Simulation summary

Within DFT-HSE06, a two-dimensional (2D) nanosheet of GeSe (germanium selenide) (in-plane uniaxial ε = -2%, ⊥ shortest lattice translation) is found to have a theoretical smallest direct gap of 1.166 eV. Within DFT-r2SCAN, monoclinic Cu<sub>7</sub>InO<sub>4</sub> (No. 12) (under biaxial strain of -3% in the (001) plane, other dimensions fixed) (remark: without LO-TO splitting) is found to have a highest zone-center phonon of 703 cm⁻¹. tetragonal ordered Cu<sub>2</sub>Sb<sub>0.5</sub>As<sub>0.5</sub> (No. 99) (under biaxial strain of +2.25% in the (001) plane, other dimensions fixed) was studied in DFT-PBE, where its mean distance to the nearest neighbour equals 2.576 Å, its shortest distance from Cu to its first shell of neighbours equals 2.555 Å and its longest distance from Cu to its first shell of neighbours equals 2.845 Å. orthorhombic ordered Ta<sub>5</sub>Ge<sub>1.5</sub>Si<sub>1.5</sub> (No. 42) (+2% axial strain in the [001] direction) was studied in DFT-PBE, where its lattice constant a equals 5.150 Å, its lattice constant b equals 14.15 Å, its lattice constant c equals 14.57 Å, its density equals 13.21 g/cm³, its mean distance to the nearest neighbour equals 2.642 Å and its shortest distance from Ta to its first shell of neighbours equals 2.569 Å. Experimentally, unstrained Cu2O (Pn-3m) has a band gap of 2.2 eV (0 K). Within PBE0, Cu2O (Pn-3m) (+3% biaxial strain in the (111) plane, other dimensions held) is found to have a theoretical band gap of 2.56 eV. Experiment gives unstrained RuZr (Pm-3m) a volume of 17.21 Å³/atom (diffraction). B2 RuZr (No. 221) (biaxially strained by -1.2% in the (001) plane) was studied in DFT-PBEsol, where its volume equals 16.6 Å³ per atom. Within GFN1-xTB (tight binding), trigonal AlGa<sub>3</sub>As<sub>3</sub>Sb (No. 156) (biaxially strained by -2.4% in the (10-10) plane) is found to have a volume of 23.8 Å³ per atom. Within DFT-PBEsol, ZrRu6Ge3Si3 (P-6m2) (on the lattice of ZrCo6Ge3Si3) is found to have a theoretical band gap of 0.00 eV. rhombohedral BiLi<sub>6</sub>RbO<sub>6</sub> (No. 166) (cell parameters taken from KLi<sub>6</sub>BiO<sub>6</sub>) was studied in DFT-PBE, where its lowest optical phonon at the zone centre (negative if imaginary) equals 84.53 cm⁻¹, its mean electronic relative permittivity equals 3.882 and its long-wavelength refractive index (mean over directions) equals 1.970. monoclinic ordered MoS<sub>1.75</sub>Se<sub>0.25</sub> (No. 6) (biaxially strained by -4.5% in the (001) plane) was studied in HSE06@PBE, where its theoretical smallest direct gap equals 1.471 eV. Within rev-vdW-DF2, monoclinic PtHfSe<sub>4</sub> (No. 12) (biaxially strained by -1.5% in the (100) plane) is found to have a density of states within about 0.2 eV of the Fermi level of 0.153 states/eV per atom, an energy relative to the unstrained cell of 3.819 meV/atom and a mean in-plane stress, positive in tension of -1.675 GPa. Ge3As4 (P63/m) was studied in DFT-PBE (remark: without LO-TO splitting), where its highest zone-center phonon equals 260 cm⁻¹. Within PET-OMat-S+D3(BJ) (machine-learned potential), trigonal CuScTe<sub>2</sub> (No. 156) (under uniaxial strain of +2% in the [11-20] direction, other dimensions fixed) is found to have a lowest optical phonon at the zone centre (negative if imaginary) of 67.67 cm⁻¹. Within DFT-PBE, monoclinic SnCuNiCo (No. 11) (+0.75% axial strain in the [001] direction) is found to have a lattice constant a of 4.695 Å, a lattice constant b of 4.270 Å, a lattice constant c of 5.390 Å, a density of 9.218 g/cm³, a mean distance to the nearest neighbour of 2.570 Å and a shortest distance from Ni to its first shell of neighbours of 2.545 Å. As measured, Os (P63/mmc) at ambient pressure has a volume of 13.98 Å³/atom (diffraction). Within DFT (LDA), hexagonal Os (osmium) (No. 194) (P = 5 GPa) is found to have a volume of 13.5 Å³ per atom. Fe2Ni (I4/mmm) (started as Fmmm) was studied in DFT-r2SCAN, where its formation energy equals -0.05 eV per atom.